Calculated properties

| Crystal | Space group | System | Functional | Remark | Result | lab value |
|---|---|---|---|---|---|---|
| Au3 Cu1 | Pmmn, #59 | - | r2SCAN+SOC | doubtful: it includes the strain energy of another functional's geometry | energy of formation 0.0 eV/atom | Au3 Cu1 (phase not stated): formation enthalpy = -16.1 kJ/mol (298 K) |
| Ge1 Li2 S4 Zn1 | Pmn2_1, #31 | - | LDA | doubtful: it includes the strain energy of another functional's geometry | energy of formation -1.0 eV/atom | - |
| In3 K2 | I4/mmm, #139 | - | evGW0@r2SCAN | - | calculated smallest direct gap 0.796 eV | - |
| C1 S14 | R-3m, #166 | - | PET-MAD-S 1.6+D3(BJ) (machine-learned potential) | - | volume 26 Å³/atom | volume = 25.30 Å³/atom (diffraction) |
| Hf2TeOH2Br2 | Pm | - | SevenNet-l3i5+D3(BJ) (machine-learned potential) | - | shear modulus (Hill average) 19.26 GPa; Young's modulus (Hill average) 50.85 GPa; Poisson's ratio (Hill average) 0.320 | - |
| Al1 In6 P5 Sb2 | R3m, #160 | biaxial ε∥ = -2.4%, (0001) plane | r²SCAN | - | volume 27 Å³/atom | - |
| Au2 In1 Pd7 Sn2 | Cm, #8 | - | HSE06 | - | density of states within about 0.4 eV of the Fermi level 0.315 states/eV per atom | - |
| ordered CdS0.5Se0.5 | P4/mmm, #123 | - | PET-OMAD-S (machine-learned potential) | - | volume 21 Å³/atom | - |
| Hf1 In1 Pt9 Ti1 | I4/mmm, #139 | under 2 GPa pressure | r²SCAN | - | change in volume -0.808 % | - |
| Al1 Ga2 N4 Y1 | I-4, #82 | - | PBEsol | - | hole mass (harmonic mean over directions) 1.734 m_e; shear modulus (Hill average) 58.49 GPa; Young's modulus (Hill average) 156.8 GPa; elastic constant C11 224.9 GPa; elastic constant C12 132.7 GPa | - |
| ZrMnRh2 | P4/mmm | - | PBEsol | - | volume 15 Å³/atom | - |
| C1 Mo1 Nb1 Sn1 | P-3m1, #164 | - | r²SCAN | - | energy of formation -0.3 eV/atom | - |
| M'-LuTaO4 | P2/c, #13 | biaxial ε∥ = -1%, (100) plane | PBEsol | - | volume 12 Å³/atom | unstrained LuTaO4 (P2/c): volume = 11.92 Å³/atom (diffraction) |
| Cd1 Ni6 Ta1 | P4/mmm, #123 | - | PET-OMat-S (machine-learned potential) | - | elastic constant C44 98.46 GPa; Poisson's ratio (Hill average) 0.306; longitudinal speed of sound in a polycrystal 5.113 km/s; transverse speed of sound in a polycrystal 2.705 km/s; elastic Debye temperature 387.0 K | - |
| ordered In0.25Ga0.75P | P3m1, #156 | - | PET-MAD-S 1.6 (machine-learned potential) | - | volume 22 Å³/atom | - |
| Hg2AgSb | Amm2 | - | MS-PBEl | - | density of states within about 0.2 eV of the Fermi level 0.147 states/eV per atom | - |
| Al4 Co1 Fe1 Ir4 Ni2 Zr4 | I-42m, #121 | biaxial ε∥ = +1.5%, (001) plane | PBEsol+DMFT | - | largest lasting moment of a d shell in the paramagnet 0.750 μB; largest instantaneous moment of a d shell 1.808 μB; mass enhancement of the quasiparticles 1.711 | - |
| Ge1 O4 Sr2 | P2_1/c, #14 | - | HSE06 | - | calculated smallest direct gap 5.501 eV | - |
| H4 K2 O10 S2 Sn1 | P-1, #2 | - | HSE06 | - | calculated band gap 4.6 eV | - |
| As4 Te3 | R-3m, #166 | - | r2SCAN+D3(BJ) | - | energy of formation 0.0 eV/atom | - |
| Cd2 Hg4 S3 Se3 | P1, #1 | - | r²SCAN | doubtful | energy of formation -0.4 eV/atom | - |
| ordered Hf0.5Zr0.5Se1.75Te0.25 | Pm, #6 | -1.5% uniaxial deformation along [100] | HSE06+D3 | - | calculated band gap 0.4 eV | - |
| LaFeO3 | P4/mbm | - | PBEsol | - | net moment 0.6 μB/atom | LaFeO3 (orthorhombic perovskite, Pnma): saturation moment per atom = 0.0088 μB (single crystal, in a saturating field, weak ferromagnetic moment of canted antiferromagnet, bulk) |
| Ag1 Cr4 Mn1 Se8 | F-43m, #216 | biaxial ε∥ = -0.8%, (001) plane | HSE06 | - | largest spin moment on one atom 4.356 μB | - |
| V1 Zr3 | Cmcm, #63 | constrained to the Nb3V lattice | r²SCAN | - | calculated band gap 0.0 eV | - |
| zinc-blende Si0.5Ge0.5 | - | +1% uniaxial deformation along [001] | PBEsol | - | hole mass (harmonic mean over directions) 0.152 m_e; energy relative to the unstrained cell 0.698 meV/atom; uniaxial stress, positive in tension 1.108 GPa | - |
| BaPdSiGe2 | I4mm | - | PBEsol | - | volume 20 Å³/atom | - |
| Ge1 Sc2 Te1 | P3m1, #156 | - | LDA | doubtful: it includes the strain energy of another functional's geometry | energy of formation -1.0 eV/atom | - |
| Co1 Ni6 Sn1 | P4/mmm, #123 | - | rSCAN | doubtful: it includes the strain energy of another functional's geometry | energy of formation 0.0 eV/atom | - |
| B1 Ru6 Si2 | P-62m, #189 | - | HSEsol | - | volume 12 Å³/atom | - |
| Ti2MoNi | Fm-3m | - | BEEF-vdW | - | volume 15 Å³/atom | - |
| Nb7 Ru1 | Im-3m, #229 | - | PBEsol | - | bulk modulus 201 GPa | - |